InSiSe3 (P-31m) by r2SCAN+rVV10 => mass per unit volume 5.05 g/cm^3, energy above the convex hull of competing phases -52 meV/atom, cohesion energy 3.73 eV atom⁻¹
CuNbO3 (C2/m), compare: unasked by PBEsol => band gap calculated with the PBEsol functional 1.10 eV [experiment: band gap = 2.0 eV]